First-principles data

formula & symmetry & system & functional & result & measured \\
\hline
monoclinic Y5Ga3 & C2/c & without spin polarization & r²SCAN & heat of formation -0.60 eV atom⁻¹ & - \\
CsBiHgSe3 & Cmcm & interstitial C & r²SCAN+rVV10, against HSE06's band edges & donor ionisation energy (E_C − E_D) 0.74 eV; acceptor transition level relative to the valence band maximum 1.12 eV; min(E_T − E_V, E_C − E_T) for the deepest defect level 0.74 eV & - \\
CaAlSiO4F & C2/c & - & r²SCAN & density 3.44 g/cm³; E_compound − E_competing phases -1 meV atom⁻¹; atomization energy per atom 6.26 eV atom⁻¹ & - \\
orthorhombic magnesium orthogermanate (Mg2GeO4) & Pnma & magnesium-site sodium & r²SCAN, against HSE06's band edges & acceptor transition level relative to the valence band maximum 1.65 eV; min(E_T − E_V, E_C − E_T) for the deepest defect level 1.65 eV & - \\
Rb2Zn3S4 & Ibam & (123) surface & r²SCAN+rVV10 & surface energy per unit area 0.46 J/m2 & - \\
LiSH & Pcca & - & HSE06 & calculated electronic band gap 4.64 eV & - \\
tetragonal Nb2ReB2 (2 0 1) & P4/mbm & - & r²SCAN & vacuum work function 4.58 eV & - \\
orthorhombic dysprosium orthoferrite (DyFeO3) & Pnma & (1 0 0) slab & the study of adsorption in HSE06 (starting from r²SCAN's structures) & ΔE_H* (HSE06) -0.80 eV & - \\
triclinic Cu4Mo5O17 & P-1 & - & r²SCAN & density 5.35 g/cm³; E_compound − E_competing phases 1 meV atom⁻¹; atomization energy per atom 5.26 eV atom⁻¹ & - \\
cadmium thiogallate (CdGa2S4) & - & - & HSE06 & calculated direct gap E_g^dir 3.37 eV; calculated band-gap energy (incl. SOC) 3.33 eV & smallest direct gap = 3.25 eV (thiogallate, 300 K, forbidden transition, optical), band gap = 3.44 eV (defect chalcopyrite, 298 K) \\
monoclinic Hf6C5N & C2/m & dilute Ni impurity & r²SCAN & Ni solution enthalpy 1.84 eV; solution energy of Ni referenced to its chemical potential at saturation 2.40 eV; volume change per Ni solute atom 7.7 Å^3 & - \\
Ni13Pd2 & P-1 & - & r²SCAN & largest site-resolved magnetic moment 0.84 μ_B; magnetization 0.69 T; Fermi-level spin polarization magnitude 76 %; E(lowest non-FM order) − E(FM) 121 meV per magnetic atom & - \\
tetragonal La2InO2 (0 0 1) & I4/mmm & - & r²SCAN & surface energy per unit area 0.82 J/m2 & - \\
tetragonal Ni5Si (1 1 2) & P4/mmm & - & r²SCAN & surface energy per unit area 2.20 J/m2 & - \\
hexagonal KZnSb & P6_3/mmc & - & HSE06 & magnetic moment per atom 0.00 μ_B/atom & - \\
cubic bismuth platinate (Bi2Pt2O7) & Fd-3m & - & r²SCAN & minimum anti-site pair energy 2.27 eV & - \\
trigonal KNi2S2 (0001) & P-3m1 & slab: large & the study of adsorption in BEEF-vdW (on RPBE's structures) & BEEF-vdW error estimate for E_ads(Cl) 0.15 eV & - \\
cubic Nb3Tc & Fm-3m & - & r²SCAN & volume 16.8 Å3/atom & - \\
triclinic FeSi4P4 & P1 & - & HSE06 & calculated electronic band gap 1.87 eV & band gap = 1.18 eV (powder, diffuse reflectance) \\
chalcopyrite copper indium diselenide & - & - & r²SCAN+rVV10 & density 5.77 g/cm³; E_compound − E_competing phases -33 meV atom⁻¹; atomization energy per atom 3.58 eV atom⁻¹ & density = 5.65 g/cm³ (chalcopyrite), cohesive energy = 3.239 eV per atom (mass spectrometry) \\
orthorhombic AgInTeSe (1 1 0) & I2_12_12_1 & - & HSE06, as a correction to r²SCAN+rVV10 & HSE06 ionisation potential (IP) for the lowest-energy facet 5.70 eV; electron affinity χ calculated with HSE06 4.66 eV & - \\
tetragonal Sc8As3Se5 & I4/mmm & - & r²SCAN & magnetic moment per atom 0.00 μ_B/atom & - \\
monoclinic Mg2GaPN4 & Pc & - & r²SCAN & E_ST (hole) 0.16 eV; energy of the self-trapped hole level above the valence band maximum 0.70 eV & - \\
olivine-type Mg2SiS4 (0 1 1) & - & - & r²SCAN & surface energy per unit area 0.63 J/m2 & - \\